tetragonal SrCu2Sb2 [P4/nmm]
functional: PET-OMAD-S (machine-learned potential)
volume per atom: 22 Å³ per atom

trigonal ordered W0.75Mo0.25S1.75Se0.25 [P3m1], -1% uniaxial strain parallel to [1-100]
functional: r2SCAN meta-GGA
hole conductivity effective mass (directional harmonic mean): 0.822 m0

tetragonal Ba2TiNbO6 [P4/mmm], at the lattice parameters of Sr2TiNbO6
functional: DFT (PBE)
near-Fermi-level density of states (DOS, window half-width ≈ 0.2 eV): 0.187 states/eV per atom

Fe2CoPt [Pmm2], -0.8% biaxial strain in the (001) plane
functional: DFT (PBE)
magnetization M: 2.0 Bohr magnetons per atom

trigonal ordered Sc0.5Ga0.5N [P3m1]
functional: revPBE
computed minimum direct band gap: 2.186 eV

rhombohedral NbMoAl10 [R-3]
functional: DFT (PBEsol)
formation energy per atom: -0.2 eV/atom

NdAuAl4Ge2 [R-3m], -1% biaxial strain in the (10-10) plane
functional: DFT (PBE)
magnetization M: 0.4 Bohr magnetons per atom
measured: unstrained NdAuAl4Ge2 (R-3m): saturation moment per atom 0.1762 μB (single crystal, in a saturating field, along c, 1.8 K, magnetisation at 7 T)

tetragonal ZrVC2 [P4/mmm]
functional: DFT (PBE)
near-Fermi-level density of states (DOS, window half-width ≈ 0.2 eV): 0.493 states/eV per atom
average Fermi velocity: 3.905 10⁵ m/s
isotropically averaged Drude plasma energy: 4.530 eV
free-carrier plasma energy in the ab plane: 4.041 eV
intraband plasma frequency ωp (E ∥ c): 5.378 eV
direction-averaged ρλ: 10.50 10⁻¹⁶ Ω m²

hexagonal ZrNbN2 [P-6m2], +3% (0001) biaxial strain, out-of-plane dimension fixed
functional: r2SCAN meta-GGA
near-Fermi-level density of states (DOS, window half-width ≈ 0.2 eV): 0.463 states/eV per atom
average Fermi velocity: 3.945 10⁵ m/s
strain energy: 42.40 meV atom⁻¹
average in-plane normal stress (+ tensile, − compressive): 18.73 GPa

K2Te [Fm-3m], -1% biaxial strain in the (110) plane
functional: MACE-MPA-0 (machine-learned potential)
volume per atom: 46 Å³ per atom
measured: unstrained K2Te (Fm-3m): volume 45.15 Å³/atom (diffraction)

WMoO4 [P21/c], on the lattice of WVO4
functional: DFT (PBE)
avg. NN distance rNN: 1.946 angstrom
⟨dNN⟩ (Mo site, 6-fold coordination): 2.025 angstrom

rhombohedral Ga4Al3Sb7 [R3m]
functional: DFT (PBEsol)
CBM effective mass: 0.03 m0

tetragonal KInClBr [P4mm]
functional: DFT (PBEsol)
computed VBM–CBM gap: 2.4 eV

cubic TlCaBr3 [Pm-3m], at the lattice parameters of CsCaBr3
functional: HSE06@PBE
computed minimum direct band gap: 4.705 eV

hexagonal Na3Li3NiO4 [P63mc]
functional: PBE+U
volume per atom: 12 Å³ per atom

L12 FeNi3 [Pm-3m]
functional: DFT (PBEsol)
min. optical phonon freq. at Γ (imag. as negative): 210.6 1/cm

trigonal Zr2Pt3S2Se8 [P-3m1], +2.4% uniaxial strain parallel to [11-20]
functional: PBE+D3(BJ)
mean lateral strain ε_lat: -0.739 %

ZrHfH4 [C2/m]
functional: revPBE
N(EF): 0.185 states/eV per atom

tetragonal FeRh2O4 [I41/amd]
functional: PBE+U
formation energy per atom: -1.3 eV/atom

orthorhombic TiWAl6 [Cmmm]
functional: r2SCAN meta-GGA
crystal density: 5.415 g/cc
avg. NN distance rNN: 2.681 angstrom
lattice constant a: 5.362 angstrom
lattice parameter b: 8.386 angstrom
cell parameter along the c axis: 5.368 angstrom
⟨dNN⟩ (W site, 12-fold coordination): 2.780 angstrom

tetragonal Pb3ZrTi2O9 [P4mm], -2% (001) biaxial strain
functional: SevenNet-l3i5 (machine-learned potential)
remark: doubtful: it relaxed to a cell whose proportions differ from the given one's by over 8%
strain energy: 4.419 meV atom⁻¹
average in-plane normal stress (+ tensile, − compressive): -2.562 GPa

rhombohedral CrCl3 [R-3], -1.5% uniaxial strain along [11-20]
functional: r²SCAN+rVV10
volume per atom: 22 Å³ per atom
measured: unstrained CrCl3 (P3212): volume 22.60 Å³/atom (diffraction)

Mg4Zn3O7 [R-3m], +2.25% uniaxial strain along [0001], other dimensions held
functional: DFT (PBEsol)
hole conductivity effective mass (directional harmonic mean): 1.102 m0
strain energy: 4.510 meV atom⁻¹
uniaxial tensile stress (negative in compression): 7.065 GPa

hexagonal InN
functional: DFT (PBE)
lattice constant a: 3.573 angstrom
cell parameter along the c axis: 5.777 angstrom
crystal density: 6.699 g/cc
avg. NN distance rNN: 2.179 angstrom
minimum distance from N to its nearest neighbors: 2.179 angstrom
d_max from N to its first coordination shell: 2.187 angstrom
measured: a = 3.533, c = 5.693 Å (300 K), density 6.81 g/cm³ (298 K)